tetragonal MgBePb2As4 in I-4 by SevenNet-l3i5 (machine-learned potential) -> Voigt–Reuss–Hill shear modulus 12.01 GPa, E_VRH 33.38 GPa, elastic stiffness constant C11 60.09 GPa, elastic stiffness constant C12 42.05 GPa, elastic stiffness constant C13 45.26 GPa, elastic stiffness constant C33 72.51 GPa
In4AlGaP2Sb4 in P1 by PET-OMat-S (machine-learned potential) -> atomic volume 30.6 A^3/atom
orthorhombic CaZn2AlSi in Imm2 by PET-OMat-S (machine-learned potential) -> Voigt–Reuss–Hill shear modulus 42.91 GPa, E_VRH 105.2 GPa, Poisson's ratio (Voigt–Reuss–Hill average) 0.226, longitudinal acoustic velocity (polycrystalline average) 5.502 km s⁻¹, polycrystalline transverse sound velocity 3.272 km s⁻¹, ΘD (elastic) 406.2 K
tetragonal In2Te5 in I4/m by LDA -> formation enthalpy -0.19 eV/atom; vs expt.: In2Te5 (phase not stated): formation enthalpy = -191.7 kJ/mol
orthorhombic Mo2RhIr in Pmmm by PBEsol (remark: without LO-TO splitting) -> highest phonon wavenumber at q = 0 (without LO–TO splitting) 222 cm-1
orthorhombic Ag3CuPd2Sn2 in Amm2 by PBEsol -> near-Fermi-level density of states (DOS, window half-width ≈ 0.2 eV) 0.349 states/eV per atom, Voigt–Reuss–Hill shear modulus 32.90 GPa, E_VRH 90.99 GPa, Poisson's ratio (Voigt–Reuss–Hill average) 0.383, longitudinal acoustic velocity (polycrystalline average) 4.062 km s⁻¹, polycrystalline transverse sound velocity 1.770 km s⁻¹
tetragonal CoPt5Fe2 in I4/mmm by BEEF-vdW -> formation enthalpy -0.18 eV/atom
rhombohedral ordered MgS0.8Te0.2 in R3m by M08-SO -> calculated energy gap 3.43 eV
rhombohedral ScCa2BiO6 in R3, [0001]–[11-20] shear strain: +1.12% by GW (G₀W₀@HSE06) -> calculated minimum direct band gap 4.861 eV
tetragonal YHfCu4 in P4/mmm by mBEEF (remark: doubtful: it includes the strain energy of another functional's geometry) -> formation enthalpy -0.17 eV/atom
monoclinic CdZn2Te3 in Cc, +1.5% (001) biaxial strain, out-of-plane dimension fixed by DD-RSH-CAM -> calculated energy gap 2.06 eV
tetragonal TiSiO4 in I4_1md by r2SCAN -> atomic volume 9.1 A^3/atom
orthorhombic MoIr2 in Cmcm by HISS+SOC -> atomic volume 14.1 A^3/atom
trigonal Cs3NaW2O8 in P-3m1 by PBEsol -> electron effective mass m* 0.52 m_e
rhombohedral BaCrF6 in R-3m by r2SCAN -> lattice constant a 7.354 Å, lattice parameter c 7.103 Å, ρ_calc 4.542 g/cm³, average nearest-neighbor distance 1.945 Å, shortest Cr–neighbor distance in the first coordination shell 1.826 Å, d_max from Cr to its first coordination shell 1.826 Å; vs expt.: a = 7.328, c = 7.137 Å
trigonal Sr2GeN2F2 in P-3m1 by LDA -> one-third of the trace of the high-frequency dielectric tensor 3.292, long-wavelength index of refraction (isotropic average) 1.814
hexagonal Sc3AlC in P6_3/mmc by PBEsol -> atomic volume 18.1 A^3/atom
cubic Lu6In2O in Fm-3m by PET-OMAD-S (machine-learned potential) -> Voigt–Reuss–Hill shear modulus 32.67 GPa, E_VRH 84.92 GPa, elastic stiffness constant C11 102.6 GPa, elastic stiffness constant C12 54.59 GPa, elastic stiffness constant C44 40.17 GPa, Poisson's ratio (Voigt–Reuss–Hill average) 0.299
trigonal GaBP2 in P3m1, (10-10) plane strained biaxially by +0.8% by r2SCAN -> lattice parameter c 5.968 Å, ρ_calc 3.705 g/cm³, average nearest-neighbor distance 2.088 Å, shortest P–neighbor distance in the first coordination shell 1.991 Å, d_max from P to its first coordination shell 2.358 Å, perpendicular strain ε⊥ along the (10-10) normal -0.314 %
rhombohedral Be3CdS3Se in R3m by PBEsol (remark: doubtful) -> static relative permittivity 9.2
monoclinic La2AgAuIn2Ga4 in C2, (001) plane strained biaxially by -1.6% by r2SCAN (remark: without LO-TO splitting) -> highest phonon wavenumber at q = 0 (without LO–TO splitting) 232 cm-1
TaW in Cmme by HSEsol -> calculated energy gap 0.00 eV
tetragonal Sc3Pd2Mg in P4/mmm by r2SCAN -> ρλ along the c-axis 19.15 10⁻¹⁶ Ω m²
orthorhombic HfTaB4 in Pmmm by PBEsol -> room-temperature resistivity 7.8 uOhm cm
ZnPd2Al4 in Cmmm by optB88-vdW -> near-Fermi-level density of states (DOS, window half-width ≈ 0.2 eV) 0.225 states/eV per atom
LaSbS2F2 in Pmn21 by SCAN+rVV10 -> hole conductivity effective mass (directional harmonic mean) 1.302 m_e
trigonal CaInSiH in P3m1, with the lattice vectors of CaInGeH by r2SCAN -> lowest Γ-point phonon frequency excluding acoustic modes (imaginary reported as negative) 117.0 cm-1
Cd3ZnSe4 in I-42m by HSE06 -> calculated minimum direct band gap 1.624 eV
rhombohedral WSSe in R3m by rev-vdW-DF2 -> atomic volume 19.3 A^3/atom
orthorhombic Ag2SiSe3 in Imm2 by SevenNet-l3i5 (machine-learned potential) -> atomic volume 25.5 A^3/atom
orthorhombic TiRu in Cmmm by HSEsol -> calculated energy gap 0.00 eV; vs expt.: TiRu (B2, Pm-3m): band gap = 0 eV (a metal, no gap)
cubic PtSi2 in Fm-3m by OFR2 -> near-Fermi-level density of states (DOS, window half-width ≈ 0.4 eV) 0.296 states/eV per atom